Q: What does DFT-r2SCAN give for Sr2TaNbO7 (space group #8) ((001) in-plane biaxial strain of -1.5%) (remark: without LO-TO splitting)?
A: The ω_max(Γ) is 884 cm⁻¹.

Task: estimate the HSEsol result for Ni3PdSi8 (space group #221).
Answer: calculated energy band gap 0.00 eV

Task: estimate the LAK result for HfZrGeP (space group R3m).
Answer: V/N 19.9 A^3/atom

Q: What does DFT-PBEsol give for CaNi3In2 (space group P6/mmm)?
A: The enthalpy of formation is -0.19 eV atom⁻¹.

Task: estimate the DFT-r2SCAN result for PbBiO2F (space group #11) (-0.75% [001] uniaxial strain) (remark: without LO-TO splitting).
Answer: ω_max(Γ) 484 cm⁻¹

Q: What does DD-PBE0 give for ScZnAlO4 (space group Imma)?
A: The calculated energy band gap is 6.09 eV.

Task: estimate the DFT (LDA) result for LiYTeSe (space group #160).
Answer: V/N 23.9 A^3/atom

Q: What does DFT-HSE06 give for SrCaZnAs2 (space group #36) (under biaxial strain of +1.6% in the (100) plane, other dimensions fixed)?
A: The calculated direct gap Eg,dir is 1.327 eV, the strain energy per atom is 4.062 meV atom⁻¹ and the ⟨σ∥⟩ (tension positive) is 1.552 GPa.

Measurements on unstrained GaN (P63mc) find a volume of 11.52 Å³/atom (diffraction).
Task: estimate the DFT-PBEsol result for GaN (space group #160) ((0001) in-plane biaxial strain of -1.6%).
Answer: V/N 11.1 A^3/atom

Q: What does DFT-r2SCAN give for In2SnPb (space group #119) (+1% [010] uniaxial strain)?
A: The V/N is 28.1 A^3/atom.

Task: estimate the rSCAN result for RbNaS (space group P4/nmm) (on the lattice of CsNaS).
Answer: calculated energy band gap 2.55 eV

Task: estimate the DFT-PBEsol result for VMn2 (space group #12).
Answer: incompressibility 269 GPa